Calculated properties

| crystal | symmetry | case | functional | remark | result | measured |
|---|---|---|---|---|---|---|
| D022 Al₃Mo | - | uniaxially strained by +1.6% along [110], zero transverse strain | EAM (force field) | doubtful: it relaxed to a cell whose proportions differ from the given one's by over 8% | strain-induced change in total energy 1.066 meV/atom; uniaxial stress (tension positive) 1.171 GPa | - |
| Ta2NbN3 | R32 | +0.8% biaxial strain in the (10-10) plane | LDA | - | min. optical phonon freq. at Γ (imag. as negative) 219.8 cm⁻¹ | - |
| Co₅IrMoTa | Amm2, no. 38 | biaxially strained by +3% in the (001) plane | PBE | - | length of lattice vector a 4.308 Å; lattice parameter b 5.414 Å; unit-cell parameter c 8.827 Å; crystallographic density Dx 12.32 g cm⁻³; mean nearest-neighbour distance 2.520 Å; shortest Ir–neighbor distance in the first coordination shell 2.487 Å | - |
| Mg₅O₇Zn₂ | C2/m, no. 12 | uniaxially strained by +4.5% along [010], zero transverse strain | r²SCAN | - | hole effective mass mh* harmonically averaged over directions 2.157 m0; strain-induced change in total energy 14.57 meV/atom; uniaxial stress (tension positive) 10.05 GPa | - |
| SrTiO₃ (STO) | Amm2, no. 38 | - | SevenNet-0+D3(BJ) (machine-learned potential) | - | volume per atom 12.0 Å3/atom | SrTiO3 (Pm-3m): volume 11.91 Å³/atom (diffraction) |
| Ag₃AsSe₃ | R3c, no. 161 | - | PBEsol | - | length of lattice vector a 11.34 Å; unit-cell parameter c 8.391 Å; crystallographic density Dx 6.778 g cm⁻³; mean nearest-neighbour distance 2.493 Å; shortest Se–neighbor distance in the first coordination shell 2.453 Å; longest Se–neighbour distance in the first coordination sphere 2.734 Å | a = 11.299, c = 8.759 Å (diffraction) |
| Nd₂Tl₃Zn₃ | Pmmm, no. 47 | +1.6% (010) biaxial strain, out-of-plane dimension fixed | PBE | - | mean nearest-neighbour distance 3.253 Å; shortest Zn–neighbor distance in the first coordination shell 3.219 Å; longest Zn–neighbour distance in the first coordination sphere 3.446 Å | - |
| GaO₃Y | R32, no. 155 | - | B3LYP | - | calculated bandgap energy 5.04 eV | - |
| KBiZr2O6 | Fm-3m | - | r²SCAN | - | calculated direct gap Eg,dir 1.263 eV | - |
| NaCl-type lanthanum monosulfide | - | biaxially strained by +2% in the (001) plane | PBE | - | electronic DOS in a window of about ±0.2 eV centered on the Fermi energy 0.619 states/eV per atom; average Fermi velocity 6.461 10⁵ m/s; strain-induced change in total energy 12.25 meV/atom; mean in-plane normal stress in the tension-positive convention 3.717 GPa | - |
| VSnTe4 | P-3m1 | - | PBE+D3(BJ) | - | length of lattice vector a 3.880 Å; unit-cell parameter c 25.07 Å; crystallographic density Dx 6.909 g cm⁻³; mean nearest-neighbour distance 2.837 Å | - |
| IrMn₃Mo₃Pt | Pm, no. 6 | biaxially strained by +1.5% in the (001) plane | LDA | - | electronic DOS in a window of about ±0.2 eV centered on the Fermi energy 1.165 states/eV per atom; strain-induced change in total energy 8.973 meV/atom; mean in-plane normal stress in the tension-positive convention 7.291 GPa | - |
| HgZnSe2 | P63mc | P3m1 order with 50% unlike pairs | PBEsol | - | volume per atom 25.6 Å3/atom | - |
| SnWO5 | I4mm | - | PBE | doubtful | hole effective mass mh* harmonically averaged over directions 1.544 m0 | - |
| BiO₄Re | Cmcm, no. 63 | - | LDA | doubtful | volume per atom 13.1 Å3/atom | volume 13.20 Å³/atom (diffraction) |
| Al₅AsN₄ | I4̄, no. 82 | - | r²SCAN | - | static k value 10.0 | - |
| CrMoN2 | P-3m1 | +2% biaxial strain in the (0001) plane, other dimensions held | MACE-MPA-0 (machine-learned potential) | - | strain-induced change in total energy 19.10 meV/atom; mean in-plane normal stress in the tension-positive convention 15.29 GPa | - |
| HfZrN2 | C2/m | +0.8% biaxial strain in the (010) plane | PBEsol | - | volume per atom 11.7 Å3/atom | - |
| MoS₂ (molybdenum disulphide) | - | 2D sheet, uniaxial strain of +1% parallel to the shortest primitive vector | r²SCAN | - | min. optical phonon freq. at Γ (imag. as negative) 278.8 cm⁻¹ | - |
| Ag₅CuSn₂ | Pm, no. 6 | - | PET-OMat-S (machine-learned potential) | - | volume per atom 18.7 Å3/atom | - |
| AsFH₄ | P6₃mc, no. 186 | - | PBEsol | - | mean electronic dielectric constant ε∞ 1.648; direction-averaged n(0) 1.284; birefringence (ne − no) 0.084 | - |
| BaO₆SrZr₂ | P4/mmm, no. 123 | - | LDA | doubtful: it includes the strain energy of another functional's geometry | ΔE vs. Amm2 order 2.753 meV/atom | - |
| InSe (indium monoselenide) | - | 2D sheet | HSE06@PBE | - | calculated bandgap energy 2.07 eV | - |
| CaCl₂H₂K₂ | P4/mmm, no. 123 | - | SevenNet-l3i5+D3(BJ) (machine-learned potential) | without LO-TO splitting | ω_max(Γ) 1207 cm⁻¹ | - |
| cubic SrRuO3 | Pm-3m | - | PBEsol | - | net spin moment 0.32 μ_B/atom | SrRuO3 (orthorhombic perovskite, Pnma): saturation moment per atom 0.32 μB (single crystal, magnetization) |
| MgAgAs-type hafnium nickel tin | - | uniaxially strained by -4.5% along [111], zero transverse strain | PET-MAD-S 1.6 (machine-learned potential) | - | strain-induced change in total energy 29.05 meV/atom; uniaxial stress (tension positive) -11.76 GPa | - |
| Al₂NP | P3m1, no. 156 | - | PET-OMAD-S (machine-learned potential) | - | elastic stiffness coefficient c44 37.46 GPa | - |
| CuSeS | Pca21 | +1% biaxial strain in the (001) plane | WC | - | electronic DOS in a window of about ±0.4 eV centered on the Fermi energy 0.571 states/eV per atom; strain-induced change in total energy 1.627 meV/atom; mean in-plane normal stress in the tension-positive convention 1.464 GPa | - |
| CsCl-type AuLi | Pm3̄m, no. 221 | - | r²SCAN | - | electronic DOS in a window of about ±0.2 eV centered on the Fermi energy 0.220 states/eV per atom; elastic stiffness coefficient c11 57.46 GPa; elastic stiffness coefficient c12 64.17 GPa; elastic stiffness coefficient c44 42.14 GPa | - |
| Mo₂ReS₈W | Pmm2, no. 25 | +2.4% [010] uniaxial strain | rev-vdW-DF2 | - | longest W–neighbour distance in the first coordination sphere 2.413 Å; average lateral strain -0.126 % | - |
| SrCuPt | Imma | - | SevenNet-0 (machine-learned potential) | - | shear modulus (VRH average) 29.93 GPa; Young's modulus E in the Hill approximation 81.22 GPa | - |
| anatase-type tin dioxide | - | - | SCAN | - | electron band mass 0.24 m0 | SnO2 (P42/mnm): electron mass 0.3 m_e (density-of-states) |